Calculated properties

| compound | symmetry | system | measured | method | remark | average volume per atom [Å^3/atom] |
|---|---|---|---|---|---|---|
| HfZrTiN3 | P3m1, trigonal | - | - | PET-OMat-S (machine-learned potential) | - | 11.2 |
| ordered PtIn1.5Ga0.5 | P-4m2, tetragonal | - | - | PBE | - | 21.5 |
| beta-zirconium | - | - | volume 23.72 Å³/atom (diffraction) | PET-OMat-S (machine-learned potential) | - | 22.8 |
| B2 NiMn | - | - | volume 13.23 Å³/atom (diffraction) | PBE | - | 12.4 |
| Na4Co3O6 | Cm, monoclinic | - | - | PBE+U | - | 14.5 |
| CoPdNi2Si8 | Cm, monoclinic | - | - | r2SCAN | - | 13.5 |
| hcp Au | P63/mmc | -1.6% biaxial strain in the (11-20) plane | unstrained Au (P63/mmc): volume 17.77 Å³/atom (diffraction) | EAM (force field) | - | 16.7 |
| ordered Ge1.5Si1.5N4 | C2, monoclinic | - | - | LDA | - | 10.3 |
| HgZnS2 | P3m1 | - | - | Stillinger-Weber (force field) | - | 22.3 |
| CsCl-type MgAu | - | 8 GPa | MgAu (Pm-3m) at ambient pressure: volume 17.48 Å³/atom (diffraction) | PBEsol | - | 16.1 |
| PbGeCSi | Pm, monoclinic | under biaxial strain of +1.5% in the (001) plane | - | PBEsol | - | 21.8 |
| β-tin(II) selenide | - | - | SnSe (Fm-3m): volume 27.27 Å³/atom (diffraction) | LDA | - | 25.5 |
| BaCa2Ti3O9 | Cmmm, orthorhombic | 3 GPa | - | PBE | - | 12.0 |
| lead zirconate titanate 50/50 (Pb2ZrTiO6) | I4/m, tetragonal | - | - | LDA | - | 12.6 |
| NaLiPd6 | C2/m | -1% biaxial strain in the (001) plane | - | r2SCAN | - | 14.9 |
| InSbSe3 | R3m, rhombohedral | under biaxial strain of -0.75% in the (0001) plane | - | MACE-MPA-0+D3(BJ) (machine-learned potential) | - | 25.3 |
| InAlPSb | R3m, rhombohedral | - | - | r2SCAN | - | 27.3 |
| Ni3CdGe4O8 | Pm | - | - | PBE | not the ground state | 14.3 |
| Sb2AlP2As | P3m1, trigonal | - | - | r2SCAN | - | 30.3 |
| Au5Ag | P2/m, monoclinic | - | - | EAM (force field) | - | 16.9 |
| lutetium stannate (Lu2Sn2O7) | C2/m, monoclinic | - | - | PBEsol | - | 15.4 |
| MoCo | R-3m, rhombohedral | - | - | PET-OMat-S (machine-learned potential) | not the ground state | 13.3 |
| niobium monoarsenide (NbAs) | Fm-3m, cubic | - | NbAs (I41md): volume 17.39 Å³/atom (diffraction) | PBE | - | 18.5 |
| Pb4MnS2Te3 | C2/m, monoclinic | under biaxial strain of +2% in the (001) plane | - | CHGNet 0.3.0 (machine-learned potential) | - | 31.3 |
| MoSiC2 | P3m1 | -1.5% uniaxial strain along [0001] | - | r2SCAN | - | 11.5 |
| NaLiSc2Hf4O12 | Pm, monoclinic | - | - | r2SCAN | - | 11.7 |
| nickeline (nickel monoarsenide) | - | - | volume 14.07 Å³/atom (diffraction) | r2SCAN | - | 14.1 |
| GaAlNP | P3m1 | - | - | MACE-MPA-0 (machine-learned potential) | - | 15.7 |
| antifluorite dimagnesium stannide | - | - | volume 25.80 Å³/atom (diffraction) | PET-OMat-S (machine-learned potential) | - | 26.3 |
| ScCr6AlGe5 | P-6m2, hexagonal | - | - | PBE | - | 14.1 |
| WCO | C2/m, monoclinic | - | - | r2SCAN | - | 9.5 |
| CoAg3 | Pmmm, orthorhombic | - | - | EAM (force field) | - | 15.6 |